Computed values

compound	symmetry	case	measured	functional	remark	result
MgZn2-type BaMg2	-	-	-	GGA-PBEsol	-	DOS near E_F (about ±0.4 eV) 0.847 states/eV per atom
Sn4Se5Te3	Cm	on the lattice of W4Se5Te3	-	PBE+D3(BJ)	-	DOS near E_F (about ±0.4 eV) 0.528 states/eV per atom
Mo1 N2 Zr1	C2/m	-1.6% equibiaxial strain in (001)	-	GGA-PBEsol	doubtful: the average over energy may be far from the value at the Fermi level itself, and can even change the other way	DOS near E_F (about ±0.4 eV) 0.392 states/eV per atom
Hf1 N2 W1	P-6m2	25% unlike-species pairs, P-6m2 ordering	-	RPBE	-	DOS near E_F (about ±0.4 eV) 0.172 states/eV per atom
Fe1 Ni2 Pt1	Pmm2	ε_[100] = +0.75%, uniaxial	-	GGA-PBEsol	-	DOS near E_F (about ±0.4 eV) 0.943 states/eV per atom; near-E_F spin polarization -53.09 %; highest spin magnetic moment among all atomic sites 3.036 Bohr magnetons; elastic strain energy 0.383 meV/atom; uniaxial tensile stress (negative in compression) 1.500 GPa
C1 N2 Nb1 Ta1 V1	Amm2	+3% equibiaxial strain in (010)	-	SCAN	-	DOS near E_F (about ±0.4 eV) 0.281 states/eV per atom
Co6 Li1 P4	P-6m2	+3% equibiaxial strain in (10-10)	-	GGA-PBE	-	DOS near E_F (about ±0.4 eV) 0.640 states/eV per atom; elastic strain energy 21.58 meV/atom; mean in-plane stress (negative in compression) 9.935 GPa
Al5 Nb1	P6322	-	-	r2SCAN meta-GGA	doubtful	DOS near E_F (about ±0.4 eV) 0.475 states/eV per atom
antiperovskite Co4N	-	FM spin arrangement	Co4N (Pm-3m): ordered moment 1.48 μB (film, for Co, 300 K, XMCD)	r2SCAN meta-GGA	-	DOS near E_F (about ±0.4 eV) 0.872 states/eV per atom; near-E_F spin polarization -77.87 %; highest spin magnetic moment among all atomic sites 2.073 Bohr magnetons
C2 Ge5 Si5 Sn2	R3m	ε = +2% along [0001], all other strain components zero	-	GFN1-xTB (tight binding)	-	DOS near E_F (about ±0.4 eV) 0.165 states/eV per atom
Ni2 Pd1 Ru2 Si10	R3m	-	-	SCAN	-	DOS near E_F (about ±0.4 eV) 0.292 states/eV per atom
B2 Fe3 Ni1	Cmcm	-	-	GGA-PBEsol	-	DOS near E_F (about ±0.4 eV) 0.826 states/eV per atom; near-E_F spin polarization -18.14 %; highest spin magnetic moment among all atomic sites 1.805 Bohr magnetons
AuCuSn2	R-3	+2% biaxial strain in the (0001) plane, other dimensions held	-	PBE+D3(BJ)	-	DOS near E_F (about ±0.4 eV) 0.336 states/eV per atom
Pd1 Pt1 Si2	Cc	-	-	r2SCAN meta-GGA	-	DOS near E_F (about ±0.4 eV) 0.235 states/eV per atom
Mo3 N4 W1	P63mc	-	-	GGA-PBE	-	DOS near E_F (about ±0.4 eV) 0.403 states/eV per atom
O8 Pb1 V3	Cmmm	-	-	GGA-PBEsol	-	DOS near E_F (about ±0.4 eV) 0.431 states/eV per atom; near-E_F spin polarization 55.45 %; highest spin magnetic moment among all atomic sites 0.636 Bohr magnetons
Ruddlesden–Popper Sr3Ru2O7	I4/mmm	ε = +2% along [100], all other strain components zero	-	GGA-PBE	-	DOS near E_F (about ±0.4 eV) 0.381 states/eV per atom; near-E_F spin polarization -28.36 %; highest spin magnetic moment among all atomic sites 1.104 Bohr magnetons; uniaxial tensile stress (negative in compression) 4.884 GPa
RePt3S6Se2	P2/m	-	-	GGA-PBE	-	DOS near E_F (about ±0.4 eV) 0.398 states/eV per atom; near-E_F spin polarization -0.40 %; highest spin magnetic moment among all atomic sites 1.069 Bohr magnetons
Hf3 Nb1 O8	P-4m2	+0.8% equibiaxial strain in (110)	-	GGA-PBE	doubtful: the average over energy may be far from the value at the Fermi level itself, and can even change the other way	DOS near E_F (about ±0.4 eV) 0.262 states/eV per atom
Hf2 O8 Ta1 Zr1	Pmm2	-1% equibiaxial strain in (001)	-	revTPSS	doubtful	DOS near E_F (about ±0.4 eV) 0.292 states/eV per atom
Sb	Pm-3m	-	-	MS2	doubtful	DOS near E_F (about ±0.4 eV) 0.488 states/eV per atom
W3ReS2Se6	Pm	+0.5% biaxial strain in the (001) plane	-	DFT-LDA	-	DOS near E_F (about ±0.4 eV) 0.206 states/eV per atom
Mn3 O8 W1	C2/m	lattice parameters set to CrMn3O8 values	-	GGA-PBE	-	DOS near E_F (about ±0.4 eV) 0.407 states/eV per atom; near-E_F spin polarization -27.43 %; highest spin magnetic moment among all atomic sites 2.450 Bohr magnetons
Ge4 Ni7 Pd1 Si4	Pm	ε_[001] = -0.8%, uniaxial	-	BLYP	-	DOS near E_F (about ±0.4 eV) 0.297 states/eV per atom
C3 Mo2 W1	P-6m2	-	-	r2SCAN meta-GGA	-	DOS near E_F (about ±0.4 eV) 0.186 states/eV per atom
Nb1 O6 Ru1 Sr2	P4/mbm	-	-	GGA-PBE	-	DOS near E_F (about ±0.4 eV) 0.281 states/eV per atom; near-E_F spin polarization -37.86 %; highest spin magnetic moment among all atomic sites 0.749 Bohr magnetons
Ta2NbN3	Imm2	-0.75% uniaxial strain along [010]	-	GGA-PBE	-	DOS near E_F (about ±0.4 eV) 0.083 states/eV per atom
Ta3WSi8	C2	-	-	r2SCAN+D3(BJ)-ATM	-	DOS near E_F (about ±0.4 eV) 0.420 states/eV per atom
Al7 Co2 Ni5	P2/m	-	-	DFT-LDA	-	DOS near E_F (about ±0.4 eV) 0.494 states/eV per atom
Cd3 Mn1 O4	Pm-3m	-	-	GGA-PBEsol	doubtful	DOS near E_F (about ±0.4 eV) 0.072 states/eV per atom
Hf2 O10 V2 Zr1	R3m	-	-	r2SCAN meta-GGA	-	DOS near E_F (about ±0.4 eV) 0.301 states/eV per atom; near-E_F spin polarization 99.73 %; highest spin magnetic moment among all atomic sites 1.142 Bohr magnetons
Fe3 Ge6 Mo3 Zr1	Cmm2	shear strain of +1.2% between the [010] and [100] directions	-	GGA-PBE	not the ground state	DOS near E_F (about ±0.4 eV) 0.630 states/eV per atom; near-E_F spin polarization -21.85 %; highest spin magnetic moment among all atomic sites 2.236 Bohr magnetons; elastic strain energy 0.652 meV/atom; shearing stress (τ) 1.116 GPa